Calculations on an isolated sheet of HfSTe (space group P3m1) (2 ML) with r2SCAN+rVV10+SOC yield a WF of 4.80 eV.

Calculations on the (100) facet of barium silicide BaSi (space group Cmcm) (9.9 Å slab) with r²SCAN yield a WF of 2.75 eV.

Calculations on an ordered PtGe0.5Si0.5(010) slab (space group P21/m) (3.7 Å slab) with LDA yield a WF of 5.04 eV.

Calculations on the (100) surface of IrO2 (space group P42/mnm) (9.1 Å film) with r2SCAN+rVV10 yield a WF of 6.15 eV.

Calculations on a ThFe2CSi(100) slab (space group Cmcm) (5.8 Å slab) with GGA-PBEsol yield a WF of 4.09 eV.

Calculations on a B20 RuSi(001) slab (7.1 Å slab) with PBE0 yield a WF of 4.84 eV.

Calculations on the (110) surface of Heusler ScCu2In (space group Fm-3m) (6.8 Å film) with r²SCAN yield a WF of 4.23 eV.

Calculations on the (110) surface of B2 HfRu (space group Pm-3m) (6.8 Å film) with GGA-PBEsol yield a WF of 4.50 eV.

Calculations on the (111) facet of lithium arsenide Li3As (space group Pm-3m) (11.4 Å slab) with r²SCAN yield a WF of 3.82 eV.

Calculations on the (311) facet of PdAl2 intermetallic (space group Fm-3m) (5.3 Å slab) with r²SCAN yield a WF of 4.48 eV.

With GGA-PBEsol, we obtain for a B31 NiSi(001) slab (8.3 Å slab) a WF of 4.47 eV. In experiments on NiSi (Pnma), the work function is 4.84 eV (approximate value).

With r²SCAN, we obtain for an isolated sheet of tantalum tungsten sulfide TaWS4 (space group Cm) (2 ML) a WF of 6.01 eV.

Calculations on the (010) facet of W5Mo intermetallic (space group Cmmm) (4.5 Å slab) with optB88-vdW yield a WF of 4.82 eV.

Calculations on an isolated sheet of Zr4Se4Te3S with GGA-PBEsol yield a WF of 5.06 eV.

Calculations on a Cu(001) slab (14.3 Å slab) with GGA-PBE yield a WF of 4.66 eV. Experimentally, it has a work function of 4.6 eV (single crystal, (001) face).

With WC, we obtain for a film with its surfaces parallel to the (100) planes of AgAl3 intermetallic (around 10 Å thick, {111} surface in the parent cubic setting) a WF of 4.12 eV.

Calculations on As(S) in a sheet of ordered WSe1.5S0.5 (As doping level: 25%) with r²SCAN (remark: doubtful) yield a WF of 5.28 eV.

Calculations on an isolated sheet of hafnium vanadium selenide Hf3VSe8 (space group C2/m) (1 layer thick) with PBE+rVV10L (remark: doubtful) yield a WF of 5.25 eV.

Calculations on the (100) facet of titanium molybdenum ruthenium nitride TiMo2RuN2 (space group Imm2) (4.2 Å slab) with GGA-PBE yield a WF of 3.86 eV.

Calculations on a (001) film of TiSe (about 9 Å thick, with S for the outermost Se) with GGA-PBE yield a WF of 3.88 eV.

Calculations on the (100) facet of sodium iron arsenide NaFeAs (space group P4/nmm) (9.7 Å slab) with GGA-PBE (remark: doubtful) yield a WF of 3.41 eV. Experimentally, NaFeAs (P4/nmm) has a work function of 2.45 eV (on the (001) face, by laser photoemission, on a cleaved crystal).

Calculations on the (001) facet of aurostibite (AuSb2) (13.6 Å slab) with r²SCAN yield a WF of 4.48 eV.

Calculations on a film with its surfaces parallel to the (010) planes of gold selenide AuSe (~8 Å thick) with GGA-PBEsol yield a WF of 5.00 eV.

With GGA-PBE, we obtain for a film with its surfaces parallel to the (001) planes of Rh (~12 Å thick) a WF of 5.08 eV.